vdW-DF2 gives a neutral Ba monovacancy in Ba2TiNbO6 [P4/mmm, #123] (simulation box of 30 atoms) a mean density of states in a window of roughly ±0.4 eV centred on E_F of 0.118 states/eV per atom. DFT-PBE gives a (010) slab of Mg2SnS3 [Immm, #71] (5.5 Å slab) a CBM depth below vacuum of 2.94 eV. HSE06@PBE gives a (001) slab of HfO2 (thickness: approx. 10 Å) a CBM depth below vacuum of 3.04 eV. DFT-HSE06 gives a (100) slab of BaHCl [P4/nmm, #129] (6.6 Å slab) a valence band maximum below the vacuum level of 5.33 eV. DFT-PBEsol predicts that Mg3Zn4S3Se4 [Imm2, #44] has an E_form of -0.97 eV/atom. PET-MAD-S 1.6 (machine-learned potential) gives the (0001) surface of In2S3 [R-3c] (6.0 Å film) an E_surf of 0.34 J/m². DFT-PBE gives a (110) slab of cubic CdS [F-43m, #216] (16.5 Å slab) a CBM depth below vacuum of 4.65 eV. In the lab, CdS (P63mc) shows an electron affinity of 4.8 eV (single crystal, photoemission). DFT-PBE gives ordered Hf2Si2PI0.5Cl0.5 [I4mm, #107] (remark: doubtful: it relaxed to a cell whose proportions differ from the given one's by over 8%) a volume of 19.2 Å³ per atom.